Computed values

- hexagonal close-packed Zn: r2SCAN (remark: doubtful) resistivity from phonons at 300 K (in the basal plane) 8.759 μΩ cm; vs experimental value: resistivity 5.9 μΩ cm (hexagonal, single crystal, in the basal plane, 298 K)
- TiWC (P3m1, no. 156): r2SCAN (remark: doubtful) resistivity from phonons at 300 K (in the basal plane) 83.98 μΩ cm, resistivity from phonons at 300 K (along c) 65.76 μΩ cm, electron-phonon coupling constant λ 0.193, electrons' mean free path at 300 K 6.820 nm
- W3Mo2 (R-3m): PBEsol resistivity from phonons at 300 K (in the basal plane) 5.358 μΩ cm, resistivity from phonons at 300 K (along c) 5.343 μΩ cm, electron-phonon coupling constant λ 0.323, electrons' mean free path at 300 K 15.32 nm
- AlRh (P3m1): PBEsol resistivity from phonons at 300 K (in the basal plane) 9.172 μΩ cm, resistivity from phonons at 300 K (along c) 30.18 μΩ cm, electron-phonon coupling constant λ 0.372, electrons' mean free path at 300 K 7.334 nm
- rock-salt TaC, under uniaxial strain of +2.4% in the [001] direction: PBEsol resistivity from phonons at 300 K (in the basal plane) 15.30 μΩ cm, electron-phonon coupling constant λ 0.869, electrons' mean free path at 300 K 4.199 nm; vs experimental value: unstrained TaC (Fm-3m): electron–phonon coupling constant 0.62; unstrained TaC (fcc, Fm-3m): resistivity 30 μΩ cm (pyrolytic deposit)
- Pt2Si (I4/mmm): r2SCAN resistivity from phonons at 300 K (in the basal plane) 4.660 μΩ cm, resistivity from phonons at 300 K (along c) 3.550 μΩ cm, electron-phonon coupling constant λ 0.267, electrons' mean free path at 300 K 35.87 nm; vs experimental value: Pt2Si (I4/mmm): resistivity 35.2 μΩ cm (film, 295 K, four-point probe)
- rock-salt TiN (Fm-3m), +1.6% uniaxial strain along [111]: r2SCAN resistivity from phonons at 300 K (in the basal plane) 17.47 μΩ cm, resistivity from phonons at 300 K (along c) 18.22 μΩ cm, electron-phonon coupling constant λ 0.780, electrons' mean free path at 300 K 3.552 nm; vs experimental value: unstrained TiN (Fm-3m): resistivity 25 μΩ cm (bulk); unstrained TiN (rock-salt, Fm-3m): resistivity 25 μΩ cm
- NiAs-type ScTe (P63/mmc): r2SCAN resistivity from phonons at 300 K (in the basal plane) 62.78 μΩ cm, resistivity from phonons at 300 K (along c) 28.88 μΩ cm, electron-phonon coupling constant λ 0.349, electrons' mean free path at 300 K 4.665 nm